Calculated properties

LDA run on G-phase Al₁₆Co₇Ti₆, neutral Co antisite on the Ti site, periodic cell with 29 atoms finished: density of states N(E) averaged over approximately E_F ± 0.4 eV = 0.565 states/eV per atom
HSE12s run on Na₂Li₂NpO₅ (sodium lithium neptunium oxide) (Cm), (010) slab, 4.5 Å thick film finished: max. atomic spin moment m_s = 1.034 Bohr magnetons
TPSSh run on 2H-tin disulfide (P3̄m1) finished: calculated largest E_g near the Fermi energy = 2.130 eV, calculated E_LUMO − E_HOMO = 2.130 eV [experiment: band gap = 2.17 eV]
TM run on La-Cu-In compound La₃Cu₄In₄ (I4̄3m) finished: calculated energy band gap = 0.0 eV
PET-OMat-S (machine-learned potential) run on RbScTl₂I₆ (rubidium scandium thallium iodide) (R3), Mg atom occupying a Tl lattice site (site 1 of 2), 1 out of 6 finished: ΔE_sub = 0.1 eV
N12 run on ordered Mg₀.₂Zn₀.₈ (C2/m), neutral vacant Mg site, 30-atom host supercell, Zn-rich regime (remark: doubtful: it includes the strain energy of another functional's geometry) finished: formation enthalpy = 0.9 eV
PET-OMat-S (machine-learned potential) run on Ta-Mo-Pd compound Ta₂MoPd (P4/mmm), (110) slab, 6.9 Å thick film finished: surface energy σ = 2.2 J/m2
HSE06 run on CuAlTe2 (I-42d) finished: calculated largest E_g near the Fermi energy = 2.235 eV, calculated E_LUMO − E_HOMO = 2.235 eV [experiment: band gap = 2.06 eV]
r2SCAN run on γ-zirconium monohydride finished: E_form = -0.5 eV atom⁻¹
HSE06 run on Ta-Cu compound TaCu₅ (P4/mmm), (110) slab, 5.7 Å thick film finished: work function φ = 4.3 eV
r2SCAN run on Ta-Mo compound TaMo₈ (I4/mmm), (110) slab, 13.3 Å thick film finished: surface energy σ = 3.1 J/m2
r2SCAN run on Pt-Pd compound PtPd₅ (C2/m), (010) slab, 8.2 Å thick film finished: mean nearest-neighbor separation = 2.686 Å, film thickness t from the outermost nuclear positions = 6.763 Å, minimum distance between any two atoms = 2.681 Å
r2SCAN run on Y₇Pd₂Se₂ (yttrium palladium selenide) (Imm2), neutral vacant Y site (next to 2 Pd and 2 Se), periodic cell with 33 atoms finished: density of states N(E) averaged over approximately E_F ± 0.4 eV = 0.830 states/eV per atom
r2SCAN run on thortveitite-type scandium disilicate, Rh atom occupying a Sc lattice site, 1 out of 8 finished: calculated largest E_g near the Fermi energy = 2.533 eV, calculated E_LUMO − E_HOMO = 2.533 eV
r2SCAN run on YZr11 (P6/mmm), Dy substituting for Y, 1 in 4 finished: density of states N(E) averaged over approximately E_F ± 0.4 eV = 1.208 states/eV per atom, near-E_F spin polarization = -3.43 %, total spin moment per cell = 5.11 Bohr magnetons, max. atomic spin moment m_s = 5.049 Bohr magnetons
HISS run on Mg-Ag-In compound Mg₄AgIn₅, thin film exposing the (110) face, roughly 9 angstroms thick (remark: doubtful) finished: density of states N(E) averaged over approximately E_F ± 0.2 eV = 0.421 states/eV per atom
r2SCAN run on ZrGeO4 (I41/a) finished: length of lattice vector a = 4.873 Å, lattice parameter c = 10.59 Å [experiment: a = 4.866, c = 10.55 Å (X-ray diffraction)]
HSE06 run on Y₃PtZn₃Si₂ (yttrium platinum zinc silicide) (P6̄2m), (101̄0) slab, 5.9 Å thick film (remark: doubtful) finished: density of states N(E) averaged over approximately E_F ± 0.2 eV = 0.288 states/eV per atom
PBEsol run on CaRh₆As₄ (calcium rhodium arsenide) (P6̄m2), Si atom occupying an As lattice site (9-fold site), 1 out of 12 finished: ΔE_sub = -1.3 eV
PBEsol run on Sr-Au-Sn compound Sr₃Au₂Sn (P4/mmm), (110) slab, 8.0 Å thick film (remark: doubtful) finished: density of states N(E) averaged over approximately E_F ± 0.2 eV = 0.494 states/eV per atom
HISS run on YScIrNi (F-43m), (110) surface, 6.9 Å film (remark: doubtful) finished: density of states N(E) averaged over approximately E_F ± 0.2 eV = 0.543 states/eV per atom
r2SCAN run on Cd2Zn8Se7STe2 (C2) finished: ρ = 5.355 g/cm3, mean nearest-neighbor separation = 2.476 Å, length of lattice vector a = 5.807 Å, b-axis lattice constant = 29.22 Å, lattice parameter c = 5.805 Å, β (conventional cell) = 90.25 deg
WC run on indium antimonide-IV (Cmcm), Nb atom occupying an In lattice site (site 1 of 2), 1 out of 12 (remark: doubtful: a missing or small moment may come from starting with too little spin, or none) finished: density of states N(E) averaged over approximately E_F ± 0.4 eV = 0.459 states/eV per atom
SCAN+rVV10 run on AgZn₂AlO₄ (silver zinc aluminum oxide) (I4̄2m), F atom occupying an O lattice site, 1 out of 20 (remark: doubtful: it includes the strain energy of another functional's geometry) finished: ΔE_sub = 0.0 eV